Calculated properties

Within WC, Ca2Mn3O8 (C2/m, no. 12) is found to have a magnetic moment of 0.69 μB per atom.
ordered KTa0.5Nb0.5O3 (R3m, no. 160) ((0001) in-plane biaxial strain of +1.5%) was studied in DFT (PBE), where its electron effective mass equals 0.79 electron masses.
Within GFN1-xTB (tight binding), ordered Zr0.25Ti0.75O2 (Cm, no. 8) ((100) in-plane biaxial strain of -2%) is found to have a volume of 11.1 Å³ per atom.
ZrSi5C4Ge2 (P3m1, no. 156) was studied in DFT (PBEsol), where its volume equals 14.0 Å³ per atom.
ordered Hf0.5Zr0.5Ge0.5Si0.5Se4 (I-4, no. 82) was studied in DFT (PBE), where its volume equals 22.9 Å³ per atom.
GeSi2O6 (C222, no. 21) ((100) in-plane biaxial strain of -1%) was studied in rigid-ion Morse (force field), where its energy relative to the unstrained cell equals 1.771 meV/atom and its mean in-plane stress, positive in tension equals -1.901 GPa.
ordered Mg0.5Zn0.5O (P3m1, no. 156) (P3m1 configuration, 25% heteroatomic pairs) was studied in DFT (r2SCAN), where its calculated band gap equals 1.80 eV. In experiments on Mg0.5Zn0.5O (alloy, P63mc), the band gap is 4.5 eV (film).
FeSi-type ruthenium monosilicide (P213, no. 198) (+3% axial strain in the [111] direction) was studied in DFT (PBE), where its lowest optical phonon at the zone centre (negative if imaginary) equals 156.2 cm⁻¹.
MoP (P-6m2) (+1% biaxial strain in the (0001) plane) was studied in DFT (PBEsol), where its volume equals 14.3 Å³ per atom. In experiments on unstrained MoP (P-6m2), the volume is 14.35 Å³/atom (diffraction).
LiNbO3 (LN) (C2/m, no. 12) was studied in DFT (r2SCAN), where its formation energy equals -2.74 eV per atom. Experiment gives LiNbO3 (hexagonal, R3c) a formation enthalpy of -1365.2 kJ/mol (298 K).
Within DFT (PBEsol), PtNi3SiGe3 (Pm) (-2.4% biaxial strain in the (001) plane) is found to have a density of states within about 0.2 eV of the Fermi level of 0.346 states/eV per atom, an energy relative to the unstrained cell of 12.62 meV/atom and a mean in-plane stress, positive in tension of -6.175 GPa.
GaSe (gallium(II) selenide) (I4/mcm, no. 140) was studied in DFT (r2SCAN), where its lowest optical phonon at the zone centre (negative if imaginary) equals -67.42 cm⁻¹.
Ag3Cu2NiSn2 (Pmm2, no. 25) ((001) in-plane biaxial strain of -2.25%) was studied in DFT (LDA), where its density of states within about 0.2 eV of the Fermi level equals 0.340 states/eV per atom, its energy relative to the unstrained cell equals 7.174 meV/atom and its mean in-plane stress, positive in tension equals -3.167 GPa.
Within rev-vdW-DF2, PbSnO3 (lead metastannate) (Pm-3m, no. 221) (under 5 GPa pressure) is found to have an electron effective mass of 0.26 electron masses.
Within LAK, CsAuBr2Cl (Cm) is found to have a calculated smallest direct gap of 0.430 eV.
Within DFT (PBEsol), SrIrCd4 (Pmma, no. 51) ((001) in-plane biaxial strain of +3%) is found to have a longest distance from Cd to its first shell of neighbours of 3.623 Å and a strain normal to the (001) plane of -2.965 %.
Within DFT (r2SCAN), B2 AuZn (Pm-3m, no. 221) (under 4 GPa pressure) is found to have a volume of 15.3 Å³ per atom. Experimentally, AuZn (Pm-3m) at ambient pressure has a volume of 15.48 Å³/atom (diffraction).
Within DFT (PBE), manganese aluminium boride MAB phase (spin-polarized, FM) is found to have a volume of 9.1 Å³ per atom. Measurements on Mn2AlB2 (Cmmm) find a volume of 9.35 Å³/atom (diffraction).
Within DFT (PBE), AgInS2 (Ama2) (remark: doubtful: it includes the strain energy of another functional's geometry) is found to have an energy relative to the I-42d order of 46.71 meV/atom.
Within DFT (LDA), antifluorite Mg2Sn (Fm-3m) is found to have a formation energy of -0.25 eV per atom. In the lab, it shows a formation enthalpy of -74 kJ/mol (fluorite structure, relative to gray tin).
Hf5NbC6 (C2/m) (-1% biaxial strain in the (001) plane) was studied in DFT (PBEsol), where its density of states within about 0.4 eV of the Fermi level equals 0.189 states/eV per atom.
Rb3MnF5 (P4/mbm) was studied in PBE+U, where its formation energy equals -2.84 eV per atom.
Within PBE+U, Sr3BiNiO6 (C2/c) is found to have a volume of 15.8 Å³ per atom.
Within DFT (PBEsol), SnGeSe2 (R-3m) (-1% biaxial strain in the (0001) plane) is found to have a strain normal to the (0001) plane of 0.990 %.